Formula  Space group  Case  Functional  Remark  Result  expt.
BaTa2Se3S3  Cm  -  GGA-PBEsol  doubtful  conduction-band effective mass 1.01 m0  -
trigonal Nb2W2S7Te  P3m1  Ta on the W site (site 2 of 2), substituted fraction x = 1/6  rVV10  -  density of states within about 0.4 eV of the Fermi energy 0.529 states/eV per atom  -
trigonal Co5Pd3  P3m1  (11-20) surface, 3.9-Å-thick slab  r²SCAN  -  density of states within about 0.2 eV of the Fermi energy 0.789 states/eV per atom; spin polarization near EF -60.59 %; largest atomic spin magnetic moment 2.215 μB  -
tetragonal ZrGaSe  P4/nmm  (100) surface, 5.5-Å-thick slab  r²SCAN  -  mean nearest-neighbour (NN) spacing 2.638 Å; slab thickness between the outermost nuclei 3.894 Å; minimum interatomic distance 2.551 Å  -
cubic Ba2MgMoO6  Fm-3m  Zn on the Mg site, substituted fraction x = 1/4  BLYP  -  calculated largest eigenvalue gap in the neighborhood of the Fermi level 2.153 eV; calculated energy gap between occupied and unoccupied states 2.153 eV  undoped Ba2MgMoO6 (Fm-3m): band gap 2.7 eV (powder, diffuse reflectance)
hexagonal ZrWN2  P-6m2  Hf on the Zr site, substituted fraction x = 1/8  r2SCAN+rVV10  doubtful  density of states within about 0.4 eV of the Fermi energy 0.367 states/eV per atom  -
tetragonal Y4Ga2O  I4/mmm  (100) surface, 11.2-Å-thick slab  DFT-LDA  -  density of states within about 0.2 eV of the Fermi energy 0.752 states/eV per atom  -
tetragonal VPt7  I4/mmm  (100) surface, 9.7-Å-thick slab  r²SCAN  -  density of states within about 0.2 eV of the Fermi energy 0.976 states/eV per atom; spin polarization near EF 21.64 %; largest atomic spin magnetic moment 1.881 μB  -
cubic ScTaRuIr  F-43m  Hf on the Ta site, substituted fraction x = 1/8  HSE  -  substitution energy -1.36 eV  -
La2Pd3InSi4  P-4m2  neutral In-on-Si antisite (site 2 of 3), 30-atom cell, from the pure elements  HSE  doubtful: it includes the strain energy of another functional's geometry  ΔEf 0.66 eV  -
cubic Y2PdAg  Fm-3m  Pb on the Ag site, 12.5% Pb-doped  v2-sregTM  -  density of states within about 0.4 eV of the Fermi energy 0.703 states/eV per atom  -
orthorhombic TiCo  Pnma  (010) surface, 8.1-Å-thick slab  r²SCAN  -  mean nearest-neighbour (NN) spacing 2.332 Å; slab thickness between the outermost nuclei 6.130 Å; minimum interatomic distance 2.305 Å  -
LaY5Sb6  C2/m  Sm substituting for Y (site 3 of 3), 1 in 15  GGA-PBEsol  -  unit-cell parameter a 7.576 Å; b lattice parameter 13.13 Å; cell parameter along the c axis 7.575 Å; average distance from the dopant site to its 6 nearest neighbors 3.116 Å; relative change in volume per atom 0.565 %  -
orthorhombic Ba2PbF6  Immm  (100) surface, 8.6-Å-thick slab  HISS  -  IP 7.34 eV  -
monoclinic In2Sn  C2/m  (001) surface, 19.5-Å-thick slab  r²SCAN  -  mean nearest-neighbour (NN) spacing 3.146 Å; slab thickness between the outermost nuclei 17.76 Å; minimum interatomic distance 3.002 Å  -
K3F2Br  Immm  (100) surface, 6.4 Å film  r2SCAN+SOC  -  IP 4.84 eV  -
2H delafossite silver aluminate  -  (10-10) surface, 10.0-Å-thick slab  HSE  -  calculated lowest direct band-gap energy E_dir 3.460 eV  -
monoclinic Ca2Cu2Sn  C2/c  -  GGA-PBEsol  -  cell volume per atom 21.3 Å³/atom  -
Cd3Zn3S4Se2  C2  -  GGA-PBEsol  -  polycrystalline shear wave velocity 2.154 km s⁻¹; Debye temperature (elastic) 253.8 K  -
HfPt2S3Se3  Cm  sheet, 3 layers  vdW-DF-C09  doubtful  conduction band minimum below the vacuum level 5.29 eV  -
HfAg3  P4/nmm  neutral Hf vacancy, 32-atom cell  r²SCAN  -  density of states within about 0.4 eV of the Fermi energy 0.437 states/eV per atom  -
CoCu6Al  R-3m  (11-20) surface, 10.1 Å film  r²SCAN  doubtful  E_surf 1.67 J m⁻²  -
CsAuTeSe2  C2/c  (001) surface, 7.3 Å film  PBEsol+D3  -  calculated lowest direct band-gap energy E_dir 1.645 eV  -
monoclinic bismuth sulfobromide (BiSBr)  P21/m  atomically thin sheet, number of layers: 2  rVV10  -  directionally averaged hole effective mass (harmonic mean) 1.529 m0  -
orthorhombic Sr2MgSb2  Cmc21  (100) surface, 7.1-Å-thick slab  HISS  -  calculated band gap Eg 0.89 eV  -
rock-salt zirconium nitride  Fm-3m  Cr on the Zr site, 6.25% Cr-doped  r²SCAN  -  unit-cell parameter a 4.566 Å; average distance from the dopant site to its 6 nearest neighbors 2.199 Å; relative change in volume per atom -1.318 %  -
tetragonal HfZr4CN4  I4mm  Ti on the Zr site (site 3 of 4), substituted fraction x = 1/20  r²SCAN  -  unit-cell parameter a 3.245 Å; cell parameter along the c axis 22.94 Å; average distance from the dopant site to its 6 nearest neighbors 2.252 Å; relative change in volume per atom -0.739 %  -
rhombohedral ordered ZnS0.5Te0.5  R3m  neutral Te-site vacancy (site 2 of 2), 32-atom supercell, elemental reference states  r2SCAN+SOC  doubtful: it includes the strain energy of another functional's geometry  ΔEf 2.98 eV  -
triclinic Nb3S5  P1  Ti on the Nb site (site 3 of 6), substituted fraction x = 1/12  r²SCAN  -  substitution energy -0.19 eV  -
trigonal GaB5P6  P3m1  -  GGA-PBEsol  -  E_f -0.29 eV/atom  -
rhombohedral CsRbAuCl  R3m  -  GGA-PBEsol  -  B0 13 GPa  -
rhombohedral rubidium hexafluororuthenate(V) (RbRuF6)  R-3m  (11-20) surface, 7.8-Å-thick slab  r²SCAN  -  magnetization M 0.38 μ_B/atom  -